Simulation summary

| formula | space group | system | functional | remark | result | lab value |
|---|---|---|---|---|---|---|
| trigonal TaMoS$_{2}$Se$_{2}$ | P3m1 | - | LDA | doubtful | DOS within ~0.4 eV of E$_{F}$ 0.358 states/eV per atom | - |
| In3Al2P5 | Cm | - | PBE | - | lattice constant a 7.069 Å; cell parameter along the b axis 4.081 Å; c 16.87 Å | - |
| YSc2InN4 | C2/m | neutral Sc-on-Y antisite, 32-atom cell, from the pure elements | vdW-DF-cx | doubtful: it includes the strain energy of another functional's geometry | defect formation energy -0.20 eV | - |
| monoclinic Ti$_{2}$SiGe (010) surface | C2/m | 3.6 Å film | LDA | - | electron work function 4.09 eV | - |
| InGaO3 | R-3 | - | PBE | - | V/N 11.6 Å³/atom | InGaO3 (P63/mmc): volume 11.42 Å³/atom (diffraction) |
| monoclinic Cs$_{2}$Mg$_{2}$Br$_{3}$I$_{3}$ | Pm | - | PBEsol | - | avg. distance from Br to its 2 NNs 2.644 Å | - |
| monoclinic Rh$_{3}$Te$_{4}$ | C2/m | - | PBE | doubtful: it includes the strain energy of another functional's geometry | ΔH$_{f}$ -0.30 eV per atom | - |
| trigonal ZrTe$_{2}$ (zirconium ditelluride) | P-3m1 | - | PBE+D3(BJ) | - | lattice constant a 3.864 Å; c 6.518 Å; ρ 6.825 g/cm³; avg. NN distance r$_{NN}$ 2.881 Å; average interlayer distance d 6.518 Å | a = 3.95, c = 6.63 Å (octahedral coordination), density 6.38 g/cm³ |
| rhombohedral Li$_{4}$PtPdGa$_{2}$ | R3m | Ga$_{\mathrm{Pt}}^{×}$ center, 32-atom cell | PBE | - | DOS within ~0.4 eV of E$_{F}$ 0.326 states/eV per atom | - |
| PbF2 | Fm-3m | Si substituting for Pb, 1 in 8 | LDA | doubtful: it includes the strain energy of another functional's geometry | ΔE$_{sub}$ 1.35 eV | - |
| monoclinic Ge$_{3}$Si$_{3}$N$_{8}$ | Cc | C$_{\mathrm{N}}$ center (site 1 of 8), 1 in 16 | PBE | - | lattice constant a 8.133 Å; cell parameter along the b axis 13.94 Å; c 5.850 Å; ⟨d$_{NN}$⟩ (dopant site, 3-fold coordination) 1.882 Å; relative change in volume per atom 1.196 % | - |
| In3AlO6 | R3 | - | PW91 | doubtful: it includes the strain energy of another functional's geometry | ΔH$_{f}$ -1.90 eV per atom | - |
| trigonal Ga$_{6}$AsP$_{2}$Sb$_{3}$ (10-10) surface | P31m | 6.2 Å film | r2SCAN | - | valence band maximum below the vacuum level 5.26 eV | - |
| HfZrN2 | P-1 | Sc substituting for Zr, 1 in 8 | r2SCAN | - | DOS within ~0.4 eV of E$_{F}$ 0.291 states/eV per atom | - |
| rhombohedral GaP (gallium phosphide) | R-3m | (11-20) surface plane, 5.8 Å film | PBE+D3(BJ) | - | valence band maximum below the vacuum level 4.94 eV | GaP (F-43m): ionisation energy 5.83 eV (photothreshold) |
| trigonal Ga$_{3}$P$_{2}$As (11-20) surface | P3m1 | 5.8 Å film | HSE06@PBE | - | conduction band minimum below the vacuum level 4.73 eV | - |
| Ti2GeSi3 | C2 | Ga substituting for Ge, 1 in 6 | r2SCAN | - | DOS within ~0.4 eV of E$_{F}$ 0.357 states/eV per atom | - |
| orthorhombic SnGeO$_{4}$ | Cmmm | Sb$_{\mathrm{Ge}}$ center, 1 in 4 | PBE | - | lattice constant a 6.645 Å; cell parameter along the b axis 6.730 Å; c 3.144 Å; ⟨d$_{NN}$⟩ (dopant site, 6-fold coordination) 2.058 Å; relative change in volume per atom 5.022 % | - |
| In2AlGaAs3Sb | Pm | neutral As-on-In antisite (next to 2 As and 2 Sb), 32-atom cell, from the pure elements | PBEsol | doubtful: it includes the strain energy of another functional's geometry | defect formation energy 1.22 eV | - |
| TaNbTe8 | P422 | - | PET-MAD-S 1.6 (machine-learned potential) | - | V/N 30.4 Å³/atom | - |
| orthorhombic Fe$_{2}$PtNi (110) surface | Pmmm | 6.3 Å film | LDA | - | computed bandgap 0.00 eV | - |
| hafnon (hafnium silicate) | - | (110) surface plane, 9.3 Å film | PBEsol | - | conduction band minimum below the vacuum level 3.43 eV | - |
| orthorhombic TaWCN | Pmm2 | v$_{\mathrm{N}}^{×}$ center, 32-atom cell | PBE | - | average displacement of first-nearest-neighbor atoms away from the defect site 0.008 Å; maximum host-atom displacement 0.027 Å | - |
| orthorhombic Cd$_{4}$HgTe$_{5}$ (100) surface | Imm2 | 6.9 Å film | PET-OMat-S (machine-learned potential) | - | surface energy 0.19 J/m2 | - |